First-principles data

| formula | symmetry | case | lab value | theory | remark | result |
|---|---|---|---|---|---|---|
| trigonal AlBN2 | P3m1 | (11-20) surface, film thickness 7.1 Å | - | GGA-PBE | - | electron affinity 2.51 eV |
| orthorhombic TiMo | Cmmm | (100) surface, film thickness 9.4 Å | - | GGA-PBEsol | - | density of states within about 0.2 eV of the Fermi level 1.271 states/eV per atom |
| triclinic HfTiBrCl7 | P1 | - | - | PBE+D3(BJ) | doubtful | electron effective mass 4.80 m_e |
| tetragonal Sc2GaN3 | I4/mmm | - | - | revTPSS | - | electron effective mass 0.25 m_e |
| ZrO2 | P42/nmc | (100) surface, 21.7 Å film | bulk ZrO2 (tetragonal, P42/nmc): band gap 5.8 eV | HSE06@PBE | - | calculated band gap 5.50 eV |
| tetragonal Ru2IrCo | I4/mmm | (100) surface, film thickness 7.4 Å | - | GGA-PBE | - | density of states within about 0.2 eV of the Fermi level 1.552 states/eV per atom |
| hexagonal niobium(IV) selenide (NbSe2) | P63/mmc | nanosheet, 4-layer stack | bulk NbSe2 (P63/mmc): band gap 0 eV (a metal, no gap) | r²SCAN+D3(BJ)-ATM | - | calculated band gap 0.00 eV |
| monoclinic Ta2NbPC2 | Pm | - | - | r²SCAN | - | density of states within about 0.4 eV of the Fermi level 0.512 states/eV per atom |
| orthorhombic CuAl5 | Cmmm | lithium incorporated on the copper sublattice (Li_Cu), 1 out of 6 | - | GGA-PBEsol | - | lattice constant a 3.930 Å; lattice constant b 11.71 Å; lattice constant c 4.005 Å; mean distance from the doped site to its 12 nearest neighbours 2.789 Å; change in volume per atom 0.870 % |
| rutile TiO2 | P42/mnm | (001) surface, 5.9 Å film | TiO2 (rutile, P42/mnm): mean surface energy 2.2 J/m² (surface enthalpy) | Buckingham (force field) | - | surface energy 2.33 J/m2 |
| rhombohedral ordered Sn0.2Ge0.4Si0.4 | R3m | - | - | GFN1-xTB (tight binding) | - | elastic constant C44 25.30 GPa; Poisson's ratio (Hill average) 0.310; Vickers hardness (empirical estimate) 4.302 GPa |
| trigonal GaAl2N3 | P3m1 | neutral aluminum vacancy (V_Al) (site 2 of 4), 48 atoms per supercell | - | GGA-PBE | - | mean outward shift of the defect site's first shell of neighbours 0.217 Å; largest shift of a host atom 0.219 Å |
| tetragonal ordered Ta2.5Nb0.5B2 | P4/m | - | - | GGA-PBE | - | volume 12.7 Å³/atom |
| orthorhombic Ni2AlBi | Pmn21 | (100) surface, film thickness 3.9 Å | - | GGA-PBE | - | density of states within about 0.2 eV of the Fermi level 0.738 states/eV per atom |
| trigonal SnSi5C6 | P3m1 | neutral carbon on the silicon site (C_Si) (site 4 of 5), 36 atoms per supercell | - | HSE06@PBE | - | calculated widest gap near the Fermi level 1.423 eV; calculated gap between filled and empty levels 1.423 eV |
| trigonal In6P3SbAs2 | P31m | oxygen incorporated on the phosphorus sublattice (O_P), 1 out of 9 | - | MACE-MPA-0 (machine-learned potential) | - | substitution energy -1.09 eV |
| NiAs-type chromium(II) telluride | - | (10-10) surface, film thickness 14.0 Å | - | GGA-PBE | - | magnetic moment 1.85 μB/atom |
| trigonal ordered Sn0.125Ge0.625Si0.25 | P3m1 | thallium incorporated on the tin sublattice (Tl_Sn), 1 out of 4 | - | r²SCAN | - | density of states within about 0.4 eV of the Fermi level 0.075 states/eV per atom |
| tetragonal thorium(IV) silicate (ThSiO4) | I41/amd | - | - | HSE | - | calculated smallest direct gap 7.077 eV |
| PtPdSi | I-4m2 | neutral Pd-on-Pt antisite, 24-atom cell | - | WC | - | density of states within about 0.4 eV of the Fermi level 0.418 states/eV per atom |
| cubic aluminium nitride (AlN) | F-43m | neutral hydrogen interstitial (H_i), 54-atom supercell, Al-rich conditions | - | r²SCAN | doubtful: it includes the strain energy of another functional's geometry | formation energy 3.51 eV |
| ZnAl2 | Immm | (001) surface, 4.2 Å film | - | DFT-LDA | doubtful: it includes the strain energy of another functional's geometry | surface energy 1.11 J/m2 |
| calcium monosilicide (CaSi) | - | (001)-oriented slab, ≈8-Å-thick layer | - | r²SCAN+D3(BJ) | - | calculated band gap 0.00 eV |
| orthorhombic PdNiSi2 | Pmc21 | lithium incorporated on the palladium sublattice (Li_Pd), 25% Li-doped | - | GGA-PBEsol | - | lattice constant a 3.356 Å; lattice constant b 5.880 Å; lattice constant c 5.308 Å; mean distance from the doped site to its 10 nearest neighbours 2.593 Å; change in volume per atom -0.613 % |
| trigonal W3TiSi2C6 | P31m | - | - | rSCAN | doubtful: it includes the strain energy of another functional's geometry | formation energy 0.22 eV/atom |
| wurtzite InN | P63mc | S substituting for N, 1 in 18 | - | GGA-PBE | - | lattice constant a 3.617 Å; lattice constant c 5.866 Å; mean distance from the doped site to its 4 nearest neighbours 2.529 Å; change in volume per atom 3.273 % |
| hexagonal TaNbSe2Te2 | P-6m2 | neutral tellurium on the selenium site (Te_Se), 24 atoms per supercell | - | r²SCAN | doubtful | density of states within about 0.4 eV of the Fermi level 0.703 states/eV per atom |
| trigonal TaWC | P3m1 | neutral tantalum vacancy (V_Ta), 27-site supercell, all Δμ = 0 relative to the elemental phases | - | WC | doubtful: it includes the strain energy of another functional's geometry | formation energy 4.60 eV |
| trigonal Ti8V2C3N3 | P3m1 | - | - | PET-OMAD-S (machine-learned potential) | - | volume 11.2 Å³/atom |
| monoclinic Bi2P2Te2S | P2/m | - | - | r²SCAN | doubtful: it includes the strain energy of another functional's geometry | formation energy 0.20 eV/atom |
| rock-salt yttrium monoarsenide | Fm-3m | (001) surface, film thickness 11.7 Å | - | GGA-PBEsol | - | density of states within about 0.2 eV of the Fermi level 0.105 states/eV per atom |
| monoclinic MgZnCdO3 | Cm | - | - | r²SCAN | - | calculated band gap 1.43 eV |